First-principles data

[DFT (r2SCAN)] K2MgC4 in I-42d: ρ = 1.71 g/cm3, energy relative to competing phases = 194 meV atom⁻¹, E_coh = 4.68 eV/atom
[DD-r2SCANH with spin-orbit coupling] Au2CuTlS2 in P-31m, no. 162: offset of the lowest direct gap above the band gap computed with DD-r²SCANH = 0.15 eV
[r2SCAN+U] SrPrVO4 in I4mm: ΔH_f = -3.17 eV/atom
[DFT (r2SCAN)] Ba3Li4As4 in Immm, no. 71: ρ = 4.58 g/cm3, energy relative to competing phases = -3 meV atom⁻¹, E_coh = 3.29 eV/atom
[r2SCAN+rVV10] TlLiO in Pmmn, no. 59: magnetic moment per atom = 0.00 μ_B/atom
[rev-vdW-DF2] Ta3I7 in Cmce: cell volume per atom = 34.5 Å³ per atom [observed: volume 34.08 Å³/atom (diffraction)]
[DFT (r2SCAN)] Rb2CaCuF6 in P4/mmm: ρ = 4.15 g/cm3, energy relative to competing phases = 29 meV atom⁻¹, E_coh = 4.30 eV/atom
[DFT (r2SCAN)] CoNa2P2O7 in C2/c, no. 15, element: Na: hull distance of the fully Na-depleted structure = 61 meV atom⁻¹
[HSEsol] LiBe2InTe4 in I-4: cell volume per atom = 26.2 Å³ per atom
[hybrid DFT (HSE06)] NiHgCs2Cl6 in I4/mmm, no. 139: calculated band gap = 2.55 eV
[r2SCAN+U, with Eu²⁺ and U = 5 eV] Zr2EuCaO6 in Pmc21, no. 26: lowest empty 4f level in r2SCAN+U = 13.3 eV, r2SCAN+U energy of the highest occupied 4f state = 2.5 eV
[DFT (r2SCAN)] KNaTa2O6 in R-3: ΔH_f = -2.87 eV/atom
[r2SCAN+U] Fe2RbF7 in P4/mbm, no. 127: cell volume per atom = 14.8 Å³ per atom
[GW (G₀W₀@HSE06)] Ge2SeS3 in C2, no. 5, start: HSE06: calculated band gap = 4.03 eV
[DFT (r2SCAN)] Nb2CuLaO7 in P4/mmm, no. 123: cell volume per atom = 16.0 Å³ per atom
[DFT-PBE] BeFe4P in I422, no. 97: ΔH_f = -0.31 eV/atom